{"formula": "Ag3FTe", "sg": "R3", "xc": "r2SCAN", "m_h* (harmonic average over directions) [m_0]": 0.501}
{"formula": "ordered K0.5Na0.5CuTe", "sg": "P-3m1", "xc": "MACE-MPA-0 (machine-learned potential)", "Hill shear modulus [GPa]": 15.79, "VRH-averaged elastic modulus E [GPa]": 40.04, "single-crystal elastic constant C11 [GPa]": 86.41, "single-crystal elastic constant C12 [GPa]": 35.74, "single-crystal elastic constant C13 [GPa]": 9.88, "single-crystal elastic constant C33 [GPa]": 27.55}
{"formula": "BiLa2O2", "sg": "I4/mmm", "case": "-1.6% biaxial strain parallel to (001)", "xc": "HSE06", "frequency of the lowest Γ-point optical mode (negative values denote imaginary frequencies) [cm-1]": 59.48}
{"formula": "HfZrCo4", "sg": "F-43m", "xc": "HSE06", "ΔE_f [eV per atom]": 0.2}
{"formula": "O4WZr", "sg": "Pc", "xc": "rSCAN", "remark": "doubtful: it includes the strain energy of another functional's geometry", "energy of mixing ΔE_mix (reference states: ZrO2 and WO2, both in space group P21/c) [meV per atom]": 70.25}
{"formula": "AgGaPdPt", "sg": "I4/mmm", "case": "-2% biaxial strain parallel to (001)", "xc": "MACE-MPA-0 (machine-learned potential)", "remark": "without LO-TO splitting", "maximum zone-center phonon frequency (no LO-TO splitting) [cm-1]": 195}
{"formula": "Cd4Hg2SSe2Te3", "sg": "C2", "xc": "r2SCAN", "volume [Å³ per atom]": 31}
{"formula": "yttrium orthochromite (YCrO3)", "sg": "R-3c", "case": "in the unit cell of LaCrO3", "xc": "r2SCAN", "frequency of the lowest Γ-point optical mode (negative values denote imaginary frequencies) [cm-1]": -133.4}
{"formula": "CSiW2", "sg": "Imm2", "xc": "PET-MAD-S 1.6 (machine-learned potential)", "bulk modulus K [GPa]": 271}
{"formula": "Ga6InP7", "sg": "R3m", "case": "-1% biaxial strain parallel to (0001)", "xc": "MACE-MPA-0 (machine-learned potential)", "frequency of the lowest Γ-point optical mode (negative values denote imaginary frequencies) [cm-1]": 38.51}
{"formula": "CdF6Ru", "sg": "R-3", "xc": "r2SCAN", "remark": "without LO-TO splitting", "maximum zone-center phonon frequency (no LO-TO splitting) [cm-1]": 621}
{"formula": "WZrTa2Ge2", "sg": "I4mm", "xc": "HSE12s", "calculated band-gap energy [eV]": 0.0}
{"formula": "body-centered cubic molybdenum", "case": "(110) biaxial strain, ε_∥ = +1.6%, ε_⊥ = 0", "xc": "PET-OMAD-S (machine-learned potential)", "strain energy [meV per atom]": 13.70, "average in-plane stress (tensile positive) [GPa]": 8.582}
{"formula": "ordered In0.25Al0.75P0.75Sb0.25", "sg": "P3m1", "case": "in the unit cell of InGa3P3Sb", "xc": "PBEsol", "remark": "without LO-TO splitting", "maximum zone-center phonon frequency (no LO-TO splitting) [cm-1]": 446}
{"formula": "MgHfO3", "sg": "R3c", "case": "on the lattice of MgTiO3", "xc": "LDA", "calculated minimum direct band gap [eV]": 5.548}
{"formula": "ordered Cs0.5Rb0.5MgSb", "sg": "P4mm", "xc": "r2SCAN", "calculated band-gap energy [eV]": 1.3}
{"formula": "Na2Ag2Br3I", "sg": "C2", "xc": "PBEsol", "direction-averaged optical dielectric constant": 3.418, "direction-averaged n(0)": 1.849}
{"formula": "Cu2PdSr", "sg": "R-3m", "xc": "MACE-MPA-0 (machine-learned potential)", "Hill shear modulus [GPa]": 20.75, "VRH-averaged elastic modulus E [GPa]": 55.30, "single-crystal elastic constant C11 [GPa]": 120.8, "single-crystal elastic constant C12 [GPa]": 64.97, "single-crystal elastic constant C13 [GPa]": 16.97, "single-crystal elastic constant C33 [GPa]": 82.69}
{"formula": "YAg2GaS4", "sg": "I-4", "case": "on the lattice of ScAg2GaS4", "xc": "r2SCAN", "calculated minimum direct band gap [eV]": 2.264}
{"formula": "pyrite platinum dinitride", "xc": "r²SCAN+D3(BJ)-ATM", "remark": "without LO-TO splitting", "maximum zone-center phonon frequency (no LO-TO splitting) [cm-1]": 909, "experiment": "highest zone-centre phonon 892 cm⁻¹ (Raman)"}
{"formula": "Al3BN2P2", "sg": "P-4m2", "case": "+1.6% biaxial strain parallel to (001)", "xc": "PBEsol", "remark": "without LO-TO splitting", "maximum zone-center phonon frequency (no LO-TO splitting) [cm-1]": 700}
{"formula": "ordered In0.5Ga0.5As", "sg": "Cm", "case": "+0.75% biaxial strain parallel to (001)", "xc": "r2SCAN", "strain energy [meV per atom]": 1.006, "average in-plane stress (tensile positive) [GPa]": 0.833}
{"formula": "wurtsalt N2ZnZr", "xc": "LC-ωPBE", "calculated band-gap energy [eV]": 8.1}
{"formula": "H4MgNa2", "sg": "I4/mmm", "xc": "PBEsol", "ΔE_f [eV per atom]": -0.2}
{"formula": "CuGe2LaRh", "sg": "I-4m2", "xc": "r2SCAN", "electronic DOS in a window of about ±0.2 eV centered on the Fermi energy [states/eV per atom]": 0.662, "polarization-averaged intraband plasma energy [eV]": 4.585, "ħω_p,ab [eV]": 4.026, "c-axis Drude plasma frequency [eV]": 5.536, "product of resistivity and electron mean free path, averaged over directions [10⁻¹⁶ Ω m²]": 12.30, "(ρλ)_ab [10⁻¹⁶ Ω m²]": 13.78}
{"formula": "lutetium orthoarsenate (LuAsO4)", "sg": "I41/a", "case": "in the unit cell of LuVO4", "xc": "r²SCAN+D3(BJ)-ATM", "static dielectric constant": 12}
{"formula": "BaZn2GeSn", "sg": "I4mm", "xc": "r2SCAN", "electronic DOS in a window of about ±0.2 eV centered on the Fermi energy [states/eV per atom]": 0.211, "polarization-averaged intraband plasma energy [eV]": 3.389, "ħω_p,ab [eV]": 3.724, "c-axis Drude plasma frequency [eV]": 2.592, "product of resistivity and electron mean free path, averaged over directions [10⁻¹⁶ Ω m²]": 35.28, "(ρλ)_ab [10⁻¹⁶ Ω m²]": 30.19}
{"formula": "CN3V2Zr2", "sg": "Pm", "xc": "PBEsol", "volume [Å³ per atom]": 10}
{"formula": "Br6ThZn", "sg": "C2/m", "xc": "r²SCAN+D3(BJ)", "volume [Å³ per atom]": 32}
{"formula": "MgZnO2", "sg": "P4/nmm", "case": "-2% biaxial strain in the (001) plane", "xc": "r2SCAN", "volume [Å³ per atom]": 9}
{"formula": "Au3BCa", "sg": "P-6m2", "xc": "PBEsol", "remark": "without LO-TO splitting", "maximum zone-center phonon frequency (no LO-TO splitting) [cm-1]": 325}
{"formula": "LiZn2GaMg", "sg": "I-4m2", "xc": "HISS", "volume [Å³ per atom]": 19}